Computed values

HSE06 gives Y$_2$O$_2$(O$_2$) (C2/m) a calculated band gap of 5.74 eV. When Nb2SiTe4 (P21/c) is measured, the band gap is 0.3 eV (monoclinic layered, single crystal, 77 K, ARPES). HSE06 predicts that Nb$_2$SiTe$_4$ (P2$_1$/c) has a calculated band gap of 0.35 eV. HSE06 predicts that Mg$_2$TiON$_2$ (P-3m1) has a calculated band gap of 1.78 eV. HSE06 predicts that magnesium cobaltite (P4$_1$22) has a calculated band gap of 2.67 eV. DD-RSH-CAM with spin-orbit coupling gives Tl2AgAl3Si3O12 (Cc) a calculated band gap of 6.36 eV. HSE06 predicts that pyrite-type osmium ditelluride has a calculated band gap of 0.48 eV. G0W0 with spin-orbit coupling predicts that ZnBe2Se3 (Imm2) has a calculated band gap of 3.94 eV. r2SCAN+U gives the sodium copper osmium oxide Na$_2$CuOsO$_6$ (I4/m) a calculated band gap of 0.99 eV.